Calculated properties

Calculations on α-GeTe (R3m) with r2SCAN+rVV10 yield an atomic volume of 27 Å^3/atom. In experiments on GeTe (Fm-3m), the volume is 26.81 Å³/atom (diffraction).

Calculations on IrZnIn2 (P42/mnm, #136) with r²SCAN yield an atomic volume of 21 Å^3/atom.

With PBE0, we obtain for Ba2Te7O16 (C2) an atomic volume of 18 Å^3/atom.

Calculations on pyrochlore yttrium iridate with r²SCAN yield an atomic volume of 12 Å^3/atom.